Calculated properties

With DSH, we obtain for Cd5MgS5Se [P3m1] a calculated widest DOS gap near the Fermi level EF of 2.410 eV and a calculated HOMO-LUMO gap of 2.410 eV.
With DFT (PBEsol), we obtain for Na on the Sn site in cubic SnBaO3 [Pm-3m] (site fraction 1/8) (remark: doubtful: the moment doesn't fit the electron count, so bands are partly filled on this k-mesh) a calculated widest DOS gap near the Fermi level EF of 1.861 eV and a calculated HOMO-LUMO gap of 0.000 eV. As measured, undoped SnBaO3 (cubic perovskite, Pm-3m) has a band gap of 2.95 eV (single crystal, optical transmission).
Calculations on Mn on the Zn site (site 2 of 2) in Zn2MgO3 [P-3m1] (site fraction 1/16) with HSE06 hybrid DFT (remark: doubtful) yield a calculated widest DOS gap near the Fermi level EF of 2.001 eV. When Zn2MgO3 (alloy, P63mc) is measured, the band gap is 3.99 eV (film, optical transmission).
With rVV10, we obtain for Mg on the Si site in CdI2-type SiS2 (Mg doping level: 4.17%) a calculated widest DOS gap near the Fermi level EF of 0.986 eV and a calculated HOMO-LUMO gap of 0.000 eV.
With DFT (PBEsol), we obtain for Zn on the Al site (next to 3 P and 1 Sb) in Al5PAsSb3 [R3m] (site fraction 1/20) a calculated widest DOS gap near the Fermi level EF of 0.470 eV and a calculated HOMO-LUMO gap of 0.000 eV.
Calculations on Se substituting for O (site 3 of 4) in SnGe3O8 [P2/m] (1 in 32) with HISS yield a calculated widest DOS gap near the Fermi level EF of 2.975 eV and a calculated HOMO-LUMO gap of 2.975 eV.
Calculations on Ag2BaSiSTe3 [P1] with r2SCAN50 yield a calculated widest DOS gap near the Fermi level EF of 3.357 eV and a calculated HOMO-LUMO gap of 3.357 eV.
With evGW@r2SCAN, we obtain for As on the N site in Cd2RuC6N6 [P-31m] (site fraction 1/18) a calculated widest DOS gap near the Fermi level EF of 4.256 eV and a calculated HOMO-LUMO gap of 4.256 eV.
Calculations on Sn on the In site in Al3InB2P6 [P1] (site fraction 1/4) with HSE06 hybrid DFT yield a calculated widest DOS gap near the Fermi level EF of 1.212 eV and a calculated HOMO-LUMO gap of 0.000 eV.
With rVV10, we obtain for Bi2Ba2Se5 [P-3m1] a calculated widest DOS gap near the Fermi level EF of 0.438 eV and a calculated HOMO-LUMO gap of 0.438 eV.
Calculations on AgAs2 [P2_1/c] with r2SCAN meta-GGA yield a calculated widest DOS gap near the Fermi level EF of 0.553 eV and a calculated HOMO-LUMO gap of 0.553 eV.
With HSE06 hybrid DFT, we obtain for MgAs2O6 [P-31m] a calculated widest DOS gap near the Fermi level EF of 5.215 eV and a calculated HOMO-LUMO gap of 5.215 eV.
Calculations on a neutral Pd antisite on the Se site in PdBa2Se [R-3m] (supercell of 28 atoms) with M05 yield a calculated widest DOS gap near the Fermi level EF of 1.679 eV and a calculated HOMO-LUMO gap of 1.679 eV.
Calculations on Hg on the Ag site in AlAgS2 [P3m1] (site fraction 1/9) with r2SCAN meta-GGA yield a calculated widest DOS gap near the Fermi level EF of 1.278 eV and a calculated HOMO-LUMO gap of 0.000 eV. As measured, undoped AlAgS2 (I-42d) has a band gap of 3.13 eV (single crystal, room-temperature gap).
Calculations on Sb on the C site in rhombohedral beta-CuCNS (site fraction 1/8) with HSE06 hybrid DFT (remark: doubtful) yield a calculated widest DOS gap near the Fermi level EF of 1.237 eV. As measured, undoped CuCNS (beta, hexagonal (rhombohedral), R3m) has a band gap of 3.6 eV (powder, UV-visible absorption).
With DFT (PBEsol), we obtain for vanadium on the Ga site in chalcopyrite GaCuTe2 (site fraction 1/10) a calculated widest DOS gap near the Fermi level EF of 0.439 eV and a calculated HOMO-LUMO gap of 0.439 eV. When undoped GaCuTe2 (chalcopyrite, I-42d) is measured, the band gap is 1.23 eV.